Crystal, Space group, System, Theory, Remark, Result, measured
Cr2 Pd9 Ti1, No. 123, -, r2SCAN, -, net spin moment 0.52 Bohr magnetons per atom, -
I5 In4 Na1, No. 166, -, HSE06, -, θ_D from the mean sound velocity 111.7 K, -
B4 Nb3, No. 71, +2% (100) biaxial strain, HSE06, -, volume 10.6 Å³ per atom, unstrained B4 Nb3 (Immm): volume 10.97 Å³/atom (diffraction)
LaAg2AlPb, I4mm, I4mm order with 50% unlike pairs, r2SCAN, doubtful, total energy with respect to the P4/mmm-ordered phase -20.12 meV/atom, -